wurtzite CdS in P63mc by DD-r2SCANH -> calculated energy gap 2.55 eV; vs experiment: band gap = 2.42 eV (wurtzite, at Γ)
ScCuSi in P6$_{3}$/mmc, (0001) in-plane biaxial strain of +0.8% by rSCAN -> mean atomic volume 16.0 Å^3/atom
Hf$_{2}$TiGeO$_{8}$ in Cmmm by PET-MAD-S 1.6 (machine-learned potential) -> mean atomic volume 11.2 Å^3/atom
MgHgSe2 in R-3m by LDA -> calculated energy gap 0.37 eV
silver mercuric iodide in I$\bar{4}$2m by rVV10 -> mean atomic volume 37.7 Å^3/atom; vs experiment: Ag2HgI4 (I-4): volume = 36.01 Å³/atom (diffraction)
Li$_{7}$O$_{2}$Cl$_{3}$ in I4/mmm, under an applied pressure of 6 GPa by rSCAN -> mean atomic volume 11.2 Å^3/atom
BaZn2GaGe in I-4m2 by PET-MAD-S 1.6 (machine-learned potential) -> bulk modulus K 53 GPa
Ca$_{2}$PtO$_{4}$ in Cmmm by evGW0@r2SCAN -> calculated minimum direct band gap 3.973 eV
K$_{2}$Ag$_{2}$ThS$_{4}$ in C2/m, under uniaxial strain of +0.8% in the [100] direction by r2SCAN -> mean atomic volume 25.4 Å^3/atom
ordered Sr$_{0.5}$Ca$_{0.5}$TiO$_{3}$ in Imm2 by r2SCAN (remark: without LO-TO splitting) -> highest phonon wavenumber at q = 0 (without LO–TO splitting) 829 cm-1
SrCoO$_{6}$I in P312, lattice parameters set to SrRhO$_{6}$I values by BLYP (remark: without LO-TO splitting) -> highest phonon wavenumber at q = 0 (without LO–TO splitting) 585 cm-1
BaMn$_{2}$Sb$_{2}$ in Fmmm by r2SCAN (remark: doubtful: it relaxed to a cell whose proportions differ from the given one's by over 8%) -> net magnetization 1.87 μB/atom
D019 Mn$_{3}$Ge by BLYP -> average DOS within approximately ±0.2 eV of the Fermi level 1.415 states/eV per atom, spin polarization P close to the Fermi level -7.90 %, largest on-site spin moment 2.741 μB; vs experiment: ordered moment = 2 μB (hexagonal, for Mn, neutron diffraction)
Nb3W2Al in P4/mmm by PBEsol -> electrical resistivity at 300 K 26.1 μΩ cm
In3N2As in Cm by HSE06 -> mean atomic volume 18.9 Å^3/atom
YBi3O4Se2 in Amm2, -0.5% biaxial strain in the (001) plane by PET-MAD-S 1.6 (machine-learned potential) -> mean atomic volume 18.3 Å^3/atom
MgIn$_{2}$GeN$_{4}$ in I$\bar{4}$2m by r2SCAN+D3(BJ)-ATM (remark: doubtful) -> static dielectric constant κ 10.6
Fe4Al3Si in P4/mmm by r2SCAN (remark: doubtful: it relaxed to a cell whose proportions differ from the given one's by over 8%) -> minimum optical phonon frequency ω$_{min}$ at the Γ point (imaginary modes negative) 121.8 cm-1
theta-Ni2Si in P63/mmc by PBEsol -> minimum optical phonon frequency ω$_{min}$ at the Γ point (imaginary modes negative) 122.2 cm-1
ScZn$_{2}$BiO$_{6}$ in R3 by PBEsol -> mean atomic volume 11.6 Å^3/atom
BaZn2GaSn in I4mm by SevenNet-0 (machine-learned potential) (remark: doubtful: it relaxed to a cell whose proportions differ from the given one's by over 8%) -> minimum optical phonon frequency ω$_{min}$ at the Γ point (imaginary modes negative) 25.34 cm-1
ordered Mg$_{0.5}$Zn$_{0.5}$GeAs$_{2}$ in I$\bar{4}$ by PBEsol -> average electron effective mass 0.03 m0
NiWO4 in P2/c, -3% biaxial strain in the (100) plane by PBEsol (remark: not the ground state) -> mean atomic volume 10.1 Å^3/atom; vs experiment: unstrained NiWO4 (P2/c): volume = 10.65 Å³/atom (diffraction)
BaScTe$_{3}$ in C2/m by optB88-vdW (remark: doubtful: it relaxed to a cell whose proportions differ from the given one's by over 8%) -> mean atomic volume 38.3 Å^3/atom
YLuHgO$_{2}$ in I4mm by r2SCAN -> average DOS within approximately ±0.2 eV of the Fermi level 0.206 states/eV per atom
BaPt3 in R-3m, -4.5% uniaxial strain along [11-20] by PBEsol -> mean atomic volume 23.3 Å^3/atom
Ca$_{3}$YLu$_{2}$Co$_{6}$ in Cmmm by PBEsol -> average DOS within approximately ±0.4 eV of the Fermi level 1.388 states/eV per atom, arithmetic mean of the Voigt and Reuss shear moduli 39.31 GPa, Hill-averaged Young's modulus 100.4 GPa, ν$_{H}$ 0.277, longitudinal wave velocity of the polycrystalline aggregate 4.205 km/s, speed of sound (shear waves, polycrystal) 2.337 km/s
NbRuRhPt in Pmmm by LDA (VWN) -> calculated energy gap 0.00 eV
WMoRuCo in Pmm2 by r2SCAN -> E$_{f}$ 0.18 eV atom⁻¹
ordered Cd$_{0.75}$Hg$_{0.25}$S$_{0.25}$Te$_{0.75}$ in P3m1, under uniaxial strain of -0.5% in the [11$\bar{2}$0] direction by PET-MAD-S 1.6 (machine-learned potential) -> minimum optical phonon frequency ω$_{min}$ at the Γ point (imaginary modes negative) 18.17 cm-1
YPd$_{2}$Si$_{2}$ in I4/mmm by r2SCAN (remark: doubtful: it includes the strain energy of another functional's geometry) -> E$_{f}$ -0.98 eV atom⁻¹
Mg$_{4}$Rh$_{4}$PbSi$_{3}$ in I4mm by r2SCAN+SOC -> E$_{f}$ -0.55 eV atom⁻¹